Calculated properties

compound, space group, system, experiment, functional, remark, result
trigonal Ba3Hf2TiO9, "P-3m1, #164", "neutral vacant Ba site (Va_Ba) (site 1 of 2), simulation box of 30 atoms", -, BLYP, -, calculated largest eigenvalue gap in the neighborhood of the Fermi level 2.463 eV; calculated occupied-unoccupied gap 0.000 eV
trigonal magnesium germanium nitride(11-20) slab, "P3m1, #156", 6.4-Å-thick slab, "MgGeN2 (Pna21): band gap 4.28 eV (film, optical transmittance)", HSE06, -, calculated direct band gap 2.243 eV
orthorhombic ordered Cd0.75Zn0.25Se0.5S0.5, "Pmm2, #25", -, -, PET-OMat-S+D3(BJ) (machine-learned potential), -, atomic volume 25 Å³/atom
Mg5Ge, R32, "(10-10) surface, 9.4 Å film", -, PBEsol, doubtful: it includes the strain energy of another functional's geometry, surface energy γ 0.6 J m⁻²
tetragonal GaBSb2, "P-4m2, #115", "neutral Ga on the B site (Ga_B), simulation box of 64 atoms", -, HSE03, -, calculated occupied-unoccupied gap 0.128 eV
orthorhombic Th3Rh3AlGa2, "Amm2, #38", -, -, LDA, doubtful: it includes the strain energy of another functional's geometry, formation energy per atom -0.9 eV/atom
tetragonal ordered BaZr0.5Ti0.5O3, "P4mm, #99", -, -, PBEsol, -, ρ_calc 6.179 g cm⁻³; average nearest-neighbor distance 2.133 Å; a 5.734 Å; unit-cell edge length c 4.167 Å; mean separation ⟨d⟩ between barium and its 8 closest neighbors 2.856 Å
tetragonal YInN2(110) slab, "P4/mmm, #123", 7.2-Å-thick slab, -, PBE, -, surface energy γ 0.8 J m⁻²
orthorhombic ordered Hf0.5Zr0.5Si(100) slab, "Pmn21, #31", 3.8-Å-thick slab, -, PBE, doubtful, DOS near EF (about ±0.2 eV) 0.550 states/eV per atom
hexagonal ordered InGa0.5Al0.5O3, "P-6m2, #187", -, -, B3LYP, -, calculated largest eigenvalue gap in the neighborhood of the Fermi level 3.578 eV; calculated occupied-unoccupied gap 3.578 eV
hexagonal germanium dioxide, -, -, "band gap 6.6 eV (hexagonal, quartz type)", GLLB-SC, -, calculated direct band gap 6.314 eV
orthorhombic InGa2N3(100) slab, "Cmc21, #36", 14.9-Å-thick slab, -, PBEsol, -, ionization potential (IP) 6.1 eV
trigonal LaNdO3, "P3m1, #156", -, -, MACE-MPA-0 (machine-learned potential), -, formation energy per atom -3.6 eV/atom
iron platinum, -, "(110) thin film, t_film ≈ 11 Å, surface ∥ parent {100}_cubic, outermost Fe → Mn", -, PBEsol, -, average nearest-neighbor distance 2.645 Å; thickness excluding van der Waals radii 9.670 Å; nearest-neighbor distance between a substituted site and the rest of the film 2.659 Å
β-gallium(II) sulfide, -, -, formation enthalpy -50 kcal/mol (298 K), PET-OMAD-S+D3(BJ) (machine-learned potential), -, formation energy per atom -0.7 eV/atom
Zr2SiGe, Pmn21, -, -, r2SCAN, -, DOS near EF (about ±0.2 eV) 0.219 states/eV per atom